Calculated properties

Within HSE06@PBE, wurtzite CdTe(10-10) (space group No. 186) (7.9 Å thin film) is found to have a calculated min. direct gap of 2.097 eV. Experiment gives CdTe (wurtzite, P63mc) a band gap of 1.53 eV (nanostructure, micro-photoluminescence).
orthorhombic In3P2Sb(010) (space group No. 44) (13.1 Å thin film) was studied in r2SCAN+rVV10, where its calculated min. direct gap equals 0.647 eV.
The (11-20) surface of Sn3Ge (space group P3m1) (6.8 Å film, hydrogen-capped) was studied in PBE+D3(BJ), where its calculated min. direct gap equals 1.396 eV.
Within HSE06+D3(BJ), InAlS3 (space group R3c) is found to have a calculated min. direct gap of 2.515 eV.
Pb2SSe (space group R-3m) was studied in PBE0@PBE, where its calculated min. direct gap equals 1.367 eV. In the lab, PbS0.5Se0.5 (alloy, Fm-3m) shows a band gap of 0.33 eV (300 K).
wurtzite InN(10-10) (9.1 Å thin film) was studied in HSE06 hybrid DFT, where its calculated min. direct gap equals 1.039 eV. When bulk InN (wurtzite, P63mc) is measured, the band gap is 0.69 eV (0 K).
Within HSE06 hybrid DFT, rhombohedral TiSiC2(11-20) (space group No. 160) (6.3 Å thin film) is found to have a calculated min. direct gap of 1.758 eV.
Within HSE06@PBE, cubic BN(110) (10.3 Å thin film) is found to have a calculated min. direct gap of 4.615 eV. As measured, BN (hexagonal (layered), P63/mmc) has a smallest direct gap of 6.42 eV (film, 300 K, photocurrent excitation spectroscopy).
tetragonal YPaO4(110) (space group No. 141) (7.5 Å thin film) was studied in r2SCAN0, where its calculated min. direct gap equals 5.662 eV.
orthorhombic Ga3AsN2(010) (space group No. 36) (8.9 Å thin film) was studied in WC, where its calculated min. direct gap equals 1.337 eV.
Within HSE06@PBE, the (11-20) surface of B2NP (space group P3m1) (7.2 Å film) is found to have a calculated min. direct gap of 2.074 eV.
Within GGA-PBE, monoclinic Sn2SiGe3(010) (space group No. 8) (8.4 Å film with H-terminated surfaces) is found to have a calculated min. direct gap of 1.215 eV.
tetragonal ZrGeO4 (space group No. 119) was studied in GGA-PBEsol, where its calculated min. direct gap equals 2.944 eV.
Within GGA-PBE, trigonal InGaNSb(11-20) (space group No. 156) (3.9 Å thin film) is found to have a calculated min. direct gap of 1.511 eV.
rhombohedral InAlO3 (space group No. 161) was studied in HSE06@PBE, where its calculated min. direct gap equals 3.863 eV.
Within GGA-PBEsol, chalcopyrite BeSnAs2(110) (space group No. 122) (7.9 Å thin film) is found to have a calculated min. direct gap of 0.831 eV.
orthorhombic SrHfO3(100) (space group No. 62) (5.8 Å thin film) was studied in DFT-LDA, where its calculated min. direct gap equals 3.506 eV. Experiment gives SrHfO3 (Pnma) a band gap of 6.1 eV (film, spectroscopic ellipsometry).
Within GLLB-SC, monoclinic WMo2S3Se3 (space group No. 8) is found to have a calculated min. direct gap of 1.776 eV.
Within SCC-DFTB+LJ (tight binding), the (110) surface of C (space group Fd-3m) (15.1 Å film, hydrogen-capped) is found to have a calculated min. direct gap of 7.010 eV. Experimentally, bulk C (diamond, Fd-3m) has a smallest direct gap of 7.12 eV (natural diamond, onset of direct absorption, optical absorption).
An atomically thin sheet of rhombohedral ordered InSe0.5S0.5 (space group No. 160) (thickness 1 layer) was studied in r2SCAN+rVV10, where its calculated min. direct gap equals 2.209 eV.
Within HSE06@PBE, monoclinic ordered Na0.5Li0.5AlO2(010) (space group No. 12) (4.3 Å thin film) is found to have a calculated min. direct gap of 4.059 eV.
Within DFT-LDA, trigonal ScYAlN3 (space group No. 156) is found to have a calculated min. direct gap of 1.331 eV.
orthorhombic ordered Si0.5Ge0.5(010) (space group No. 38) (9.9 Å film with H-terminated surfaces) was studied in HSE06 hybrid DFT, where its calculated min. direct gap equals 1.667 eV.
orthorhombic BAs (space group No. 42) was studied in HSE06 hybrid DFT, where its calculated min. direct gap equals 1.076 eV. As measured, BAs (F-43m) has a smallest direct gap of 4.12 eV (298 K, ellipsometry).
Within PBE0@PBE, a sheet of Ga4TeSe3 (space group Cm) (1 layer) is found to have a calculated min. direct gap of 3.133 eV.
Within HSE06@PBE, orthorhombic SiO2(010) (space group No. 33) (7.0 Å thin film) is found to have a calculated min. direct gap of 5.572 eV. In the lab, bulk SiO2 (P42/mnm) shows an optical gap of 8.75 eV (single crystal, 290 K, optical absorption threshold).
Within optB88-vdW, alpha-V2O5 (space group No. 59) is found to have a calculated min. direct gap of 2.018 eV. In experiments on it, the smallest direct gap is 2.3 eV (powder, diffuse reflectance).
Within PW91, monoclinic ScIn2Cu3O6(010) (space group No. 12) (4.9 Å thin film) is found to have a calculated min. direct gap of 0.910 eV.
B3 AlP(110) (13.6 Å thin film) was studied in HSE06@PBE, where its calculated min. direct gap equals 2.187 eV. Experiment gives bulk AlP (zincblende, F-43m) a smallest direct gap of 3.63 eV (at zone centre, extrapolated to 0 K).
orthorhombic CsO3Cl(100) (space group No. 31) (9.8 Å thin film) was studied in GGA-PBEsol, where its calculated min. direct gap equals 5.268 eV.
Within r2SCAN meta-GGA, orthorhombic BAlN2 (space group No. 31) is found to have a calculated min. direct gap of 5.093 eV.
Within HSE06@PBE, orthorhombic IrSbTe(100) (space group No. 29) (12.8 Å thin film) is found to have a calculated min. direct gap of 0.768 eV.